GGA-PBEsol run on Ir2B3 in P63/mmc, (10-10) surface, 8.0 Å film finished: surface energy γ = 1.96 J m⁻²
GGA-PBEsol run on MgZn2O3 in P-3m1, (11-20) surface, 4.5 Å film (remark: doubtful) finished: work function φ = 4.57 eV
SCAN+rVV10 run on barium chromate(VI) in I4₁/amd finished: effective mass of electrons = 1.35 m₀
GGA-PBEsol run on Ba2 Se3 Zn1 in Pnma, neutral selenium self-interstitial, 48-atom cell finished: calculated max. energy gap near EF = 1.116 eV, calculated ε(lowest unoccupied) − ε(highest occupied) = 1.116 eV
HSE run on Hf3 N4 Sc2 in P-3m1, (10-11)-oriented surface, 8.1 Å film finished: calculated band-gap energy = 0.00 eV
HSE run on LaCuHf2N4 in Cmcm, Sr substituting for La, 1 in 6 finished: calculated max. energy gap near EF = 0.915 eV, calculated ε(lowest unoccupied) − ε(highest occupied) = 0.000 eV
HSE run on V9 W1 in P2₁/m, (010)-oriented surface, 8.4 Å film finished: electronic density of states near the Fermi level (within about 0.2 eV) = 0.881 states/eV per atom
HSE run on dimagnesium silicate in P-3m1, palladium at the silicon position, 1 in 6 (remark: doubtful) finished: calculated max. energy gap near EF = 3.379 eV [experimental value: undoped Mg2SiO4 (Pnma): optical gap 8.4 eV (optical absorption and reflectivity)]
r²SCAN run on Ir1 Pd4 Pt5 Si5 in C2, close pair finished: electronic density of states near the Fermi level (within about 0.4 eV) = 0.314 states/eV per atom
GGA-PBEsol run on Ba3InO in R-3m, Zn substituting for In, 1 in 7 (remark: doubtful: the average over energy may be far from the value at the Fermi level itself, and can even change the other way) finished: electronic density of states near the Fermi level (within about 0.4 eV) = 0.783 states/eV per atom
GGA-PBEsol run on high-pressure clinoenstatite (magnesium metasilicate), iron at the silicon position, 25% Fe finished: net magnetic moment of the simulation cell (spin only) = 4 μB, largest local spin magnetic moment μ_spin = 2.810 μB
GGA-PBEsol run on Au1 Ba1 Mg1 in P4/nmm, (101)-oriented surface, 4.0 Å film (remark: doubtful) finished: electronic density of states near the Fermi level (within about 0.2 eV) = 0.701 states/eV per atom